Task: estimate the r²SCAN result for Ca3Li2Zn2P4 (space group P-3m1).
Answer: calculated smallest valence-to-conduction band gap at the same k-point 1.034 eV

Q: What does HSEsol give for CaNb2O6 (space group C2/m) (+1% biaxial strain in the (001) plane, other dimensions held)?
A: The calculated smallest valence-to-conduction band gap at the same k-point is 5.296 eV, the strain energy per atom is 2.549 meV atom⁻¹ and the average in-plane normal stress (+ tensile, − compressive) is 2.983 GPa.

Task: estimate the HSE result for Al2BP2As (space group I-4m2) (+2% uniaxial strain along [100], other dimensions held).
Answer: calculated smallest valence-to-conduction band gap at the same k-point 1.506 eV

Task: estimate the LAK result for PbZnTe2 (space group P-4m2).
Answer: calculated smallest valence-to-conduction band gap at the same k-point 1.168 eV

Q: What does evGW0@r2SCAN give for Ca4HfGe3O12 (space group P-1)?
A: The calculated smallest valence-to-conduction band gap at the same k-point is 5.868 eV.

Task: estimate the HSE result for Li2LaInO4 (space group I-42m).
Answer: calculated smallest valence-to-conduction band gap at the same k-point 4.805 eV and m_h* (harmonic average over directions) 2.344 m0

Q: What does HISS+SOC give for ordered PbHf0.5Ti0.5O3 (space group Imm2)?
A: The calculated smallest valence-to-conduction band gap at the same k-point is 3.799 eV, the m_h* (harmonic average over directions) is 1.156 m0, the Hill-averaged shear modulus G_H is 59.75 GPa, the VRH-averaged elastic modulus E is 155.4 GPa, the ν (Hill average) is 0.301 and the polycrystalline longitudinal sound velocity is 4.881 km s⁻¹.

Task: estimate the WC result for TiSiO4 (space group I-4) (+3% biaxial strain in the (001) plane, other dimensions held).
Answer: calculated smallest valence-to-conduction band gap at the same k-point 3.834 eV

Task: estimate the r2SCAN+D3(BJ)-ATM result for RbAgZnS2 (space group C2/c).
Answer: calculated smallest valence-to-conduction band gap at the same k-point 1.611 eV
In the lab, RbAgZnS2 (alloy, I4/mmm) shows a band gap of 2.05 eV (UV-vis diffuse reflectance).

Q: What does HSE give for LiTiPdAl (space group F-43m) (on the lattice of LiZrPdAl)?
A: The calculated smallest valence-to-conduction band gap at the same k-point is 1.384 eV.

Task: estimate the PBEsol+D3(BJ)+SOC result for RbCsMgBrCl3 (space group I4mm) (+2% biaxial strain in the (001) plane).
Answer: calculated smallest valence-to-conduction band gap at the same k-point 4.594 eV

Q: What does B3LYP give for strontium hexafluorosilicate (space group R-3)?
A: The calculated smallest valence-to-conduction band gap at the same k-point is 9.477 eV.